First-principles data

At the PET-OMat-S (machine-learned potential) level, Hg2SnSiP4 (I-4) shows a volume of 24.0 Å³ per atom.
At the PET-OMat-S (machine-learned potential) level, Pd2In3 (P-3m1) (-1.6% biaxial strain in the (0001) plane) shows a volume of 20.4 Å³ per atom.
At the MACE-MPA-0 (machine-learned potential) level, MgPbCdO2ICl (Cm) shows a volume of 24.0 Å³ per atom.
At the r2SCAN+D3(BJ) level, SiI4 (I-42m, #121) shows a volume of 43.6 Å³ per atom. In the lab, SiI4 (Pa-3) shows a volume of 42.98 Å³/atom (diffraction).
At the r2SCAN level, InAlBP3 (Pmn21) shows a volume of 18.7 Å³ per atom.
At the LDA level, zinc blende ZnSe (F-43m, #216) (at 1 GPa) shows a volume of 21.2 Å³ per atom. In experiments on ZnSe (F-43m) at ambient pressure, the volume is 22.76 Å³/atom (diffraction).
According to MACE-MPA-0+D3(BJ) (machine-learned potential), Bi3SbO2Se4 (Cm) has a volume of 24.2 Å³ per atom.
According to PET-OMAD-S (machine-learned potential), Mg3HfZr5N3 (Cm) has a volume of 17.3 Å³ per atom.
According to HSE06, Hf2ZrTi6CN2 (Cm, #8) has a volume of 15.1 Å³ per atom.
According to MACE-MPA-0 (machine-learned potential), AgCaAsO4 (I-4, #82) has a volume of 18.5 Å³ per atom.
At the PBEsol level, CsKAuP (P21/m, #11) (at 2 GPa) shows a volume of 28.2 Å³ per atom.
According to WC, Pd2Cl5F3 (Cm, #8) ((001)-plane biaxial strain: -2.4%) has a volume of 18.2 Å³ per atom.
According to r2SCAN, Pb6CdSTe6 (R3m, #160) has a volume of 32.6 Å³ per atom.
According to SevenNet-l3i5 (machine-learned potential), Rb2CaPbO4 (P2/m, #10) has a volume of 17.5 Å³ per atom.
At the MS-B86bl level, MgZn2O3 (I4/mmm) (-0.8% biaxial strain in the (001) plane) shows a volume of 9.8 Å³ per atom.
At the r2SCAN+rVV10 level, Cu3AgIn2 (P1, #1) shows a volume of 15.8 Å³ per atom.
At the PBEsol level, LaPd2Ga (P63/mmc, #194) shows a volume of 19.9 Å³ per atom.
At the r2SCAN+rVV10 level, HfTiSe2Te2 (P2/m, #10) shows a volume of 26.7 Å³ per atom.
At the r2SCAN level, AgAlCl3Br (P1, #1) shows a volume of 29.7 Å³ per atom.
At the PET-OMat-S (machine-learned potential) level, Cu3VS3Se (R3m, #160) shows a volume of 20.4 Å³ per atom.
According to LDA, CaO2 (C2/c, #15) has a volume of 11.7 Å³ per atom.
According to revTPSS, TaRu2Ti (Fm-3m) has a volume of 14.9 Å³ per atom.
According to TM, ordered SrBr0.75Cl1.25 (Pm, #6) has a volume of 31.3 Å³ per atom.
At the PBEsol level, In2AlGa3P6 (P1) shows a volume of 21.8 Å³ per atom.